[HSE06] KNaPH in P3m1, no. 156, -1.5% uniaxial deformation along [112̄0]: theoretical band gap = 1.84 eV
[HISS] In₆GaAs₇ in R3, no. 146, keeping the In₆GaP₇ lattice: theoretical band gap = 1.60 eV
[HSE06] SrMnSn in P4/nmm, no. 129, at a pressure of 1 GPa: theoretical band gap = 0.22 eV
[rVV10] C₈H₂₂N₂O₂₀ in P1̄, no. 2, at a pressure of 1.5 GPa (remark: doubtful: the cell's symmetry or starting geometry may have kept it from a lower structure): theoretical band gap = 3.12 eV [measured: C8H22N2O20 (P-1) at ambient pressure: optical gap = 4.01 eV]
[TM] MgLa₂CoC in P4/mmm, no. 123, at a pressure of 8 GPa: theoretical band gap = 0.00 eV
[HSE06] C₂₀H₈F₂Mn₂O₈S₂ in P1̄, no. 2: theoretical band gap = 3.21 eV
[PBEsol+DMFT] Ti₄Ir₂Co₄NiPtAl₄ in I4̄2m, no. 121, +2% [001] uniaxial strain, lateral dimensions fixed: theoretical band gap = 0.00 eV
[TASK] SeOCl₂ in Pca2₁, no. 29: theoretical band gap = 4.24 eV
[HLE17] FeCoAl₄O₈ in F4̄3m, no. 216 (remark: not the ground state): theoretical band gap = 0.00 eV
[LDA] C20H13Br2As in P-1: theoretical band gap = 3.03 eV
[HSE06] AgCuHgGeS₄ in I4̄, no. 82, -2% uniaxial deformation along [100]: theoretical band gap = 1.15 eV
[HSE06] magnesium fluorozirconate (MgZrF₆) in P4/mmm, no. 123, (001)-plane biaxial strain: +2.4%: theoretical band gap = 1.81 eV
[LDA] iron monoboride (FeB) in P6̄m2, no. 187, +1.5% [11̄00] uniaxial strain, lateral dimensions fixed: theoretical band gap = 0.00 eV [measured: unstrained FeB (Pnma): band gap = 0 eV (a metal, no gap)]
[HSE06] Tl₂Ni₃Se₄ in Fmmm, no. 69: theoretical band gap = 0.93 eV
[r2SCAN0] ScGe2SbTe5 in P3m1, at 3 GPa (remark: doubtful): theoretical band gap = 0.97 eV
[PBEsol] Sn₄Zn₄Se₇Te in P3m1, no. 156, keeping the Hg₄Zn₄Se₇Te lattice: theoretical band gap = 0.00 eV
[vdW-DF3-opt2] LaNiAl in P-62m, +2.4% biaxial strain in the (0001) plane: theoretical band gap = 0.00 eV [measured: unstrained LaNiAl (phase not stated): band gap = 0 eV (a metal, no gap)]
[PBEsol+D3(BJ)+SOC] Ca₂AsI in P3m1, no. 156, +2.25% [0001]/[11̄00] shear strain: theoretical band gap = 1.79 eV
[LDA (VWN)] Nb₇Ge in I4/mmm, no. 139, +3% uniaxial deformation along [110]: theoretical band gap = 0.00 eV
[HSE06] Tl₂SeCl₄Br₂ in I4/mmm, no. 139: theoretical band gap = 2.88 eV
[LDA] β-PbO in Pbcm, +3.6% biaxial strain in the (100) plane, other dimensions held: theoretical band gap = 2.00 eV [measured: unstrained PbO (massicot, Pbcm): band gap = 2.8 eV]
[HSE06+D3(BJ)] C₁₈H₈N₄S₂ in C2/m, no. 12, at a pressure of 1 GPa: theoretical band gap = 1.49 eV
[r2SCAN] Ru2Co5Ni in I4/mmm: theoretical band gap = 0.00 eV
[PBEsol+DMFT] MnFe₃CoNi₃ in Imm2, no. 44: theoretical band gap = 0.00 eV